Calculated properties

At the PBEsol level, cubic SrVO3 shows a unit-cell parameter a of 3.815 Å, a crystal density of 5.579 g/cm³, a mean nearest-neighbor separation of 2.066 Å, a min. O–1NN distance of 1.908 Å and a longest O–neighbour distance in the first coordination sphere of 1.908 Å. In experiments on it, a = 3.841 Å (perovskite, powder diffraction).
At the PBEsol level, CaMg2As2 (space group P-3m1) shows a unit-cell parameter a of 4.338 Å, a unit cell dimension c of 7.041 Å, a crystal density of 3.453 g/cm³, a mean nearest-neighbor separation of 2.722 Å, a min. As–1NN distance of 2.640 Å and a longest As–neighbour distance in the first coordination sphere of 3.048 Å. In experiments on it, a = 4.34, c = 7.13 Å (diffraction) and the density is 3.4 g/cm³ (Al2CaSi2 type, X-ray density).
At the PBEsol level, K2TaNbO6 (space group Pm) (-1.5% biaxial strain in the (001) plane) shows a unit-cell parameter a of 3.946 Å, a b lattice parameter of 3.920 Å, a unit cell dimension c of 8.129 Å, a crystal density of 5.917 g/cm³, a mean nearest-neighbor separation of 2.096 Å and a min. K–1NN distance of 2.760 Å.
At the PBE level, Hf2S3O (space group P21) (+1.2% biaxial strain in the (001) plane) shows a unit-cell parameter a of 5.914 Å, a b lattice parameter of 6.055 Å, a unit cell dimension c of 6.542 Å, a crystal density of 6.683 g/cm³, a mean nearest-neighbor separation of 2.302 Å and a min. O–1NN distance of 2.104 Å.
At the r2SCAN level, chalcopyrite-type ZnSnSb2 (at 1 GPa) shows a unit-cell parameter a of 6.270 Å, a unit cell dimension c of 12.58 Å, a crystal density of 5.741 g/cm³, a mean nearest-neighbor separation of 2.674 Å, a min. Zn–1NN distance of 2.626 Å and a longest Zn–neighbour distance in the first coordination sphere of 2.626 Å. Experiment gives ZnSnSb2 (I-42d) at ambient pressure a = 6.284, c = 12.556 Å (295 K, powder XRD). Experiment gives ZnSnSb2 (chalcopyrite, I-42d) at ambient pressure a density of 5.752 g/cm³ (X-ray).
According to PBEsol, ScZn2Te3F (space group P-6m2) has a unit-cell parameter a of 3.931 Å, a unit cell dimension c of 10.79 Å, a crystal density of 6.638 g/cm³ and a mean nearest-neighbor separation of 2.642 Å.
At the r2SCAN+rVV10 level, ZnSiN2 (space group P-6m2) (at 3 GPa) shows a unit-cell parameter a of 3.144 Å, a unit cell dimension c of 5.273 Å, a crystal density of 4.468 g/cm³, a mean nearest-neighbor separation of 1.815 Å, a min. Si–1NN distance of 1.815 Å and a longest Si–neighbour distance in the first coordination sphere of 1.815 Å.
At the PBEsol level, LiBiHf2O6 (space group R3) shows a unit-cell parameter a of 5.578 Å, a unit cell dimension c of 14.21 Å, a crystal density of 8.706 g/cm³ and a mean nearest-neighbor separation of 2.078 Å.
At the rev-vdW-DF2 level, WNbP2Br2 (space group P-6m2) (-0.8% biaxial strain in the (0001) plane) shows a unit-cell parameter a of 3.242 Å, a unit cell dimension c of 12.61 Å, a crystal density of 7.214 g/cm³, a mean nearest-neighbor separation of 2.559 Å, a min. Br–1NN distance of 2.655 Å and a longest Br–neighbour distance in the first coordination sphere of 2.655 Å.
At the PBE+U level, Eu4PrB3O10 (space group Cm) shows a unit-cell parameter a of 8.512 Å, a b lattice parameter of 16.79 Å, a unit cell dimension c of 3.822 Å and a β angle of the conventional unit cell of 101.9 degrees.
According to PBEsol, Cs2TiCl6 (space group Fm-3m) (at 6 GPa) has a unit-cell parameter a of 9.427 Å, a crystal density of 4.173 g/cm³, a mean nearest-neighbor separation of 2.540 Å, a min. Cl–1NN distance of 2.314 Å, a longest Cl–neighbour distance in the first coordination sphere of 2.314 Å and a ΔV/V0 of -20.52 %. In the lab, Cs2TiCl6 (Fm-3m) at ambient pressure shows a density of 3.28 g/cm³ (298 K). In the lab, Cs2TiCl6 (K2PtCl6 type (J1_1), Fm-3m) at ambient pressure shows a = 10.24 Å.
According to PBEsol, PtCrO2 (space group C2/m) has a unit-cell parameter a of 4.819 Å, a b lattice parameter of 2.914 Å, a unit cell dimension c of 6.308 Å, a crystal density of 10.78 g/cm³, a mean nearest-neighbor separation of 1.968 Å and a β angle of the conventional unit cell of 103.9 degrees.